Compound	Symmetry	Case	Functional	Remark	Result	observed
alpha-Mg	-	-	DFT-LDA	-	density of electronic states g(E) within roughly 0.2 eV on either side of the Fermi level 0.385 states/eV per atom; average v$_F$ 10.07 10⁵ m/s	-
wurtzite CdTe	-	-	HSE06@PBE	-	calculated E$_{gap}$ 1.50 eV	CdTe (P63mc): band gap 1.47 eV (film, UV-Vis absorption)
hexagonal Ag$_2$O	-	fixed Ag$_2$F cell	GGA-PBEsol	-	density of electronic states g(E) within roughly 0.2 eV on either side of the Fermi level 0.857 states/eV per atom; average v$_F$ 2.440 10⁵ m/s	-
ZnO	F-43m	+1.5% biaxial strain in the (111) plane	GGA-PBEsol	-	elastic strain energy 3.776 meV per atom; direction-averaged in-plane stress σ$_{ip}$ (positive for tension) 3.587 GPa	-
Al$_2$C$_2$HfW$_3$	P3m1, No. 156	-	revPBE	-	calculated E$_{gap}$ 0.00 eV	-
alpha-ClCs	Pm$\bar{3}$m, No. 221	under an applied pressure of 4.5 GPa	PET-OMAD-S (machine-learned potential)	-	volume 28.5 A^3/atom	ClCs (Pm-3m) at ambient pressure: volume 35.04 Å³/atom (diffraction)
BrKO$_3$	R3m, No. 160	-	MACE-MPA-0+D3(BJ) (machine-learned potential)	-	volume 17.9 A^3/atom	volume 16.95 Å³/atom (diffraction)
nickeline (AsNi)	-	-	GGA-PBEsol	-	density ρ 8.005 g/cc; average nearest-neighbor distance 2.417 Å; unit-cell edge length a 3.598 Å; lattice parameter c 4.945 Å; mean As-site bond distance (CN = 6) 2.417 Å	density 8 g/cm³ (niccolite), a = 3.618, c = 5.034 Å (niccolite, 298 K, X-ray diffraction)
ordered Ga$_{0.5}$Al$_{0.5}$N	R3m, No. 160	-	r2SCAN meta-GGA	-	orientationally averaged effective hole mass (harmonic average) 0.525 m₀	-
ordered Hf$_{0.25}$Ti$_{0.75}$C	Pm$\bar{3}$m, No. 221	-	GGA-PBEsol	-	density of electronic states g(E) within roughly 0.4 eV on either side of the Fermi level 0.162 states/eV per atom; G$_{Hill}$ 189.3 GPa; modulus of elasticity (Hill average) 456.8 GPa; ω$_{max}$(Γ) of the simulation cell 682.9 1/cm; mixing energy relative to TiC and HfC in the Fm$\bar{3}$m structure 54.57 meV per atom; polycrystalline Poisson's ratio ν (Hill average) 0.206	-
face-centered cubic Pt	-	-1.6% axial strain in the [110] direction	EAM (force field)	-	elastic strain energy 1.386 meV per atom; uniaxial stress σ (positive in tension) -1.908 GPa	-
HgY	Pm$\bar{3}$m, No. 221	-	PET-OMAD-S (machine-learned potential)	-	G$_{Hill}$ 26.66 GPa; modulus of elasticity (Hill average) 70.63 GPa; C$_{11}$ 90.44 GPa; C$_{12}$ 55.45 GPa; C$_{44}$ 35.36 GPa; polycrystalline Poisson's ratio ν (Hill average) 0.325	-
antifluorite Rb$_2$Se	Fm$\bar{3}$m, No. 225	under biaxial strain of +1.5% in the (001) plane	DFT-LDA	-	volume 40.6 A^3/atom	unstrained Rb2Se (Fm-3m): volume 42.97 Å³/atom (diffraction)
wurtzite SZn	P6$_3$mc, No. 186	under biaxial strain of -3% in the (0001) plane	r2SCAN meta-GGA	-	volume 18.8 A^3/atom	unstrained SZn (P63mc): volume 19.81 Å³/atom (diffraction)
PtCu3	Pm-3m	at 1.5 GPa	GGA-PBEsol	-	unit-cell edge length a 3.660 Å; density ρ 13.06 g/cc; average nearest-neighbor distance 2.588 Å; shortest Pt–neighbor distance in the first coordination shell 2.588 Å; longest Pt bond length in the first coordination shell 2.588 Å; relative volume change -0.731 %	PtCu3 (cP4, Pm-3m) at ambient pressure: a = 3.68 Å
cubic BAs	F-43m	+2.25% biaxial strain in the (001) plane	GGA-PBEsol	-	volume 14.0 A^3/atom	unstrained BAs (F-43m): volume 13.63 Å³/atom (diffraction)
antifluorite Li$_2$Se	-	-	PET-OMat-S (machine-learned potential)	-	volume 18.0 A^3/atom	volume 18.05 Å³/atom (diffraction)
MgAgBi	F-43m	-	GGA-PBEsol	without LO-TO splitting	maximum zone-center phonon frequency (no LO-TO splitting) 163 1/cm	-
Cs2SnBr4Cl2	I4/mmm	-	HSEsol	-	calculated E$_{gap}$ 2.63 eV	-
Cu$_2$NiRu	I4/mmm, No. 139	fixed NiAgCu$_2$ cell	GGA-PBEsol	-	intraband plasma energy for polarisation parallel to the c axis 3.099 eV; ⟨ρλ⟩ (orientational average) 11.94 10⁻¹⁶ Ω m²; (ρλ)_ab 10.74 10⁻¹⁶ Ω m²; ρλ along the c-axis 15.36 10⁻¹⁶ Ω m²	-
C$_4$Hf$_3$Nb	Pm$\bar{3}$m, No. 221	-	GGA-PBE	doubtful: it includes the strain energy of another functional's geometry	mixing energy relative to HfC and NbC in the Fm$\bar{3}$m structure -8.536 meV per atom	-
hexagonal close-packed Re	-	-	GGA-PBEsol	without LO-TO splitting	maximum zone-center phonon frequency (no LO-TO splitting) 115 1/cm	-
zinc-blende InP	-	-3% axial strain in the [001] direction	PBEsol on HSE06 bands + SOC	-	directionally averaged electron mobility at 300 K 3668 cm2/V·s; electron mobility along the stress direction at 300 K 3779 cm2/V·s; average electron mobility perpendicular to the stress at 300 K 3613 cm2/V·s; hole mobility μ$_h$ at 300 K (averaged over directions) 402.0 cm2/V·s; hole mobility parallel to the applied stress at 300 K 622.4 cm2/V·s; mean hole mobility transverse to the applied stress at 300 K 291.8 cm2/V·s	unstrained InP (F-43m): hole mobility 150 cm²/(V s) (295 K); unstrained InP (sphalerite, F-43m): electron mobility 4600 cm²/(V s) (298 K)
C$_2$MoTa	P$\bar{3}$m1, No. 164	-	DFT-LDA	-	density of electronic states g(E) within roughly 0.2 eV on either side of the Fermi level 0.569 states/eV per atom; average v$_F$ 3.905 10⁵ m/s	-
LuPt$_2$Sb$_2$Y	P$\bar{4}$m2, No. 115	-	GGA-PBEsol	-	incompressibility 113 GPa	-
BInP$_2$	R$\bar{3}$m, No. 166	-	GGA-PBEsol	-	frequency of the lowest Γ-point optical mode (negative values denote imaginary frequencies) -25.74 1/cm	-
B2 HfRu	-	-	PBE+SOC	-	density of electronic states g(E) within roughly 0.2 eV on either side of the Fermi level 0.231 states/eV per atom; average v$_F$ 7.187 10⁵ m/s	-
PbS	P6$_3$/mmc, No. 194	-	GGA-PBE	doubtful: it includes the strain energy of another functional's geometry	energy relative to the rock-salt phase 60.26 meV per atom	-
LiS$_2$Sc	R$\bar{3}$m, No. 166	under an applied pressure of 4 GPa	GGA-PBEsol	-	m$_e$* 0.47 m₀	-
LiCu2Si	Fm-3m	-	GGA-PBEsol	-	density of electronic states g(E) within roughly 0.2 eV on either side of the Fermi level 0.222 states/eV per atom; average v$_F$ 10.71 10⁵ m/s; G$_{Hill}$ 61.85 GPa; modulus of elasticity (Hill average) 157.9 GPa; C$_{11}$ 154.2 GPa; C$_{12}$ 99.84 GPa	-
AlNb$_3$	Immm, No. 71	-	GGA-PBEsol	-	density of electronic states g(E) within roughly 0.2 eV on either side of the Fermi level 0.997 states/eV per atom; average v$_F$ 3.226 10⁵ m/s; isotropically averaged Drude plasma energy 4.566 eV; ⟨ρλ⟩ (orientational average) 9.306 10⁻¹⁶ Ω m²	-
Ge$_4$TaW	P4/mmm, No. 123	-	r2SCAN meta-GGA	-	ΔH$_f$ -0.01 eV per atom	-